Simulation summary

optB88-vdW run on CsCl-type LuPd (Pm-3m) finished: magnetic moment per atom = 0.0 μB per atom
HSE06+D3 run on orthorhombic perovskite NaMgF3 finished: elastic modulus C33 = 131 GPa, elastic modulus C44 = 42.7 GPa, elastic modulus C66 = 49.1 GPa
r2SCAN0 run on AgSbO3 (Fd-3m) finished: atomic volume = 13 A^3/atom; vs measured: volume 13.44 Å³/atom (298 K, diffraction)
BEEF-vdW run on In4Te3 (Pnnm) finished: calculated VBM–CBM gap = 0.1 eV; vs measured: band gap 0.46 eV
HSE run on MgAl2O4 spinel finished: lattice parameter a = 8.077 angstrom; vs measured: a = 8.08 Å
SCAN run on NbSe3 (P21/m, no. 11) finished: rigidity modulus μ of the isotropic aggregate = 21.9 GPa, orientation-averaged Young's modulus = 54.3 GPa, Poisson's ratio (polycrystalline average) = 0.236, elastic modulus C11 = 35.1 GPa, elastic modulus C12 = 12.1 GPa, elastic modulus C13 = 18.8 GPa; vs measured: Young's modulus 250 GPa (298 K, along chain axis, vibrating reed)
r2SCAN+D4 run on tetragonal CsAuI3 perovskite finished: E_f = -0.8 eV/atom
LAK run on B2 PdAl finished: atomic volume = 15 A^3/atom
G0W0@r2SCAN run on AlAs, geometry: r2SCAN finished: calculated smallest direct gap = 3.19 eV; vs measured: smallest direct gap 3.1 eV
BLYP run on Ca2Fe2O5 (Pnma) finished: spin moment of iron = 3.50 μB; vs measured: ordered moment 4.5 μB (for Fe, 4.2 K)
r²SCAN run on vysotskite (PdS) (P42/m, no. 84) finished: atomic volume = 17 A^3/atom; vs measured: volume 17.08 Å³/atom (diffraction)
MS2 run on delta-Er2S3 (P21/m, no. 11) finished: E_f = -2.2 eV/atom
GGA-PBE run on kesterite Cu2ZnSnS4 finished: E_f = -0.5 eV/atom; vs measured: formation enthalpy -467.6 kJ/mol
r2SCAN+rVV10 run on α-Ca finished: elastic modulus C33 = 22.8 GPa, elastic modulus C44 = 16.5 GPa, elastic modulus C66 = 16.5 GPa; vs measured: C44 14 GPa (single crystal)
SCAN run on rutile MnF2 finished: incompressibility = 103 GPa; vs measured: bulk modulus 88.8 GPa (rutile, 300 K, adiabatic, Hill average of single-crystal constants, pulse ultrasonic)
r2SCAN+D3 run on Ni3(BO3)2 kotoite (remark: D3 may have made this false) finished: E_f = -1.8 eV/atom
HSEsol run on CaFeSi2O6 hedenbergite finished: incompressibility = 119 GPa; vs measured: bulk modulus 119 GPa (hedenbergite, K' assumed 4, DAC powder XRD)
LDA run on Mn5Si3-type Zr5Si3 (P63/mcm) finished: atomic volume = 18 A^3/atom; vs measured: volume 18.71 Å³/atom (diffraction)
RPBE run on AlTi4N3 MAX phase finished: elastic modulus C33 = 350 GPa, elastic modulus C44 = 149 GPa, elastic modulus C66 = 146 GPa
rVV10 run on TlCuSe2 (I-42d, no. 122) finished: E_f = -0.2 eV/atom; vs measured: formation enthalpy -97.2 kJ/mol (298 K, EMF)
r2SCANh run on skutterudite CeRu4P12 finished: atomic volume = 15 A^3/atom
vdW-DF-cx run on perovskite YTiO3 (Pnma, no. 62) finished: magnetic moment per atom = 0.2 μB per atom; vs measured: net moment 0.168 μB/atom (in a field of 7 T along the easy axis, at 5 K, by SQUID magnetometry, on a single crystal)
rev-vdW-DF2 run on antifluorite Be2C finished: lattice parameter a = 4.320 angstrom; vs measured: a = 4.342 Å (fluorite type)
B3LYP run on NaV2O4 (C2/c, no. 15) finished: atomic volume = 12 A^3/atom; vs measured: volume 11.58 Å³/atom (293 K, diffraction)